DFT results

With RPBE, we obtain for cubic Co [Fm$\bar{3}$m, cubic] a density of states within about 0.2 eV of the Fermi level of 1.188 states/eV per atom, a mean Fermi velocity of 3.705 10⁵ m/s, a spin polarisation near the Fermi level of -74.53 % and a largest spin moment on one atom of 1.802 μB. Measurements on Co (cubic close-packed (fcc), nanocrystalline, Fm-3m) find an ordered moment of 1.8 μB (film, 21.6 nm, for Co, 300 K, SQUID magnetometry).

Calculations on monoclinic P$_{2}$SSeTh$_{2}$ [P2$_{1}$/m, monoclinic] (under 4 GPa pressure) with LAK yield a density of states within about 0.4 eV of the Fermi level of 0.218 states/eV per atom.

Calculations on cubic perovskite CsF$_{3}$Mg (uniaxial [111] strain of +3%, laterally clamped) with GGA-PBEsol (remark: doubtful) yield a hole mass (harmonic mean over directions) of 1.288 m_e.

Calculations on orthorhombic Si$_{2}$Zr [Fddd, orthorhombic] (keeping the TaSi$_{2}$ lattice) with GGA-PBE yield a mean distance to the nearest neighbour of 2.558 Å and a mean distance from the Zr site to its 14 nearest neighbours of 2.879 Å.